Simulation summary

Within BLYP, the (0001) face of low quartz (SiO₂) (7.4 Å film) is found to have an electron affinity χ of 4.87 eV. As measured, SiO2 (amorphous) has an electron affinity of 0.9 eV (300 K, approximate).
Within PBEsol+D3(BJ), the antifluorite Mg₂Ge(111) surface (space group No. 225) (11.1 Å film) is found to have an electron affinity χ of 2.27 eV.
the AlGaIn₂N₄(11-20) surface (space group No. 156) (6.7 Å film) was studied in HSE06@PBE, where its electron affinity χ equals 4.42 eV.
A (11-20) film of InGaN2 (about 8 Å thick (on the ordered crystal's own axes), with Sc for the outermost In) was studied in PW91, where its electron affinity χ equals 2.79 eV.
The (0001) surface of GdCl3 (space group P63/m) (6.1 Å film) was studied in r2SCAN meta-GGA, where its electron affinity χ equals 4.50 eV.
Within LAK, a (11-20)-oriented film of HgCdTe₂ (about 9 Å thick ({110} on the underlying cubic axes), with Se for the outermost Te) is found to have an electron affinity χ of 4.47 eV.
Within GGA-PBEsol, the (11-20) surface of B2PSb (space group P3m1) (6.9 Å film) is found to have an electron affinity χ of 4.36 eV.
The (110) surface of SiSe2 (space group I-42d) (10.0 Å film) was studied in PBE+D3, where its electron affinity χ equals 4.12 eV.
The (0001) surface of InGaO3 (space group R-3) (9.5 Å film) was studied in PBE0@PBE, where its electron affinity χ equals 4.06 eV.
Within r²SCAN+rVV10, a 2D slab of 3R-GaSe (4 layers) (remark: doubtful) is found to have an electron affinity χ of 3.99 eV. Experiment gives GaSe (phase not stated) an electron affinity of 3.35 eV.
Within HSE06 hybrid DFT, the wurtzite MgO(10-10) surface (5.7 Å film) is found to have an electron affinity χ of 2.27 eV. Experimentally, MgO (Fm-3m) has an electron affinity of 1 eV.
Within r²SCAN+rVV10, a (010)-oriented film of V₂O₅ (about 12 Å thick) is found to have an electron affinity χ of 5.45 eV.
Within GGA-PBE, the SnPbS₂(10-10) surface (space group No. 166) (3.6 Å film) is found to have an electron affinity χ of 3.84 eV.
Within r2SCAN meta-GGA, a sheet of α-GeSe (space group Pnma) (1 layer) is found to have an electron affinity χ of 3.32 eV. Measurements on GeSe (Pnma) find an electron affinity of 4.27 eV (ionisation energy less the band gap).
Within HSE06 hybrid DFT, the InScN₂(110) surface (space group No. 123) (4.6 Å film) is found to have an electron affinity χ of 3.45 eV.
Within PBE+D3(BJ), the (11-20) surface of InGaSbAs (space group R3m) (4.4 Å film) is found to have an electron affinity χ of 3.65 eV.
Within r2SCAN meta-GGA, the zinc-blende SnGe(110) surface (10.8 Å film, hydrogen-capped) is found to have an electron affinity χ of 3.79 eV.
the AgLiTe(110) surface (space group No. 216) (11.5 Å film) was studied in GGA-PBEsol, where its electron affinity χ equals 3.24 eV.
Within r2SCAN meta-GGA, the chalcopyrite AlCuS₂(110) surface (9.4 Å film) is found to have an electron affinity χ of 3.97 eV.
Within RPBE+D3(BJ), a 2D slab of Sb₂SeTe₂ (space group No. 160) (2 layers) (remark: doubtful) is found to have an electron affinity χ of 3.98 eV.
Within GGA-PBEsol, the InI(001) surface (space group No. 63) (7.0 Å film) is found to have an electron affinity χ of 3.54 eV.
the zinc-blende AlP(110) surface (space group No. 216) (9.6 Å film) was studied in DFT-LDA, where its electron affinity χ equals 4.94 eV.
Within HSE06@PBE, the (100) surface of Si2CN4 (space group Aea2) (11.1 Å film) is found to have an electron affinity χ of 2.32 eV.
A sheet of alpha-PbO (space group P4/nmm) (3 layers) was studied in HSE06@PBE, where its electron affinity χ equals 2.40 eV.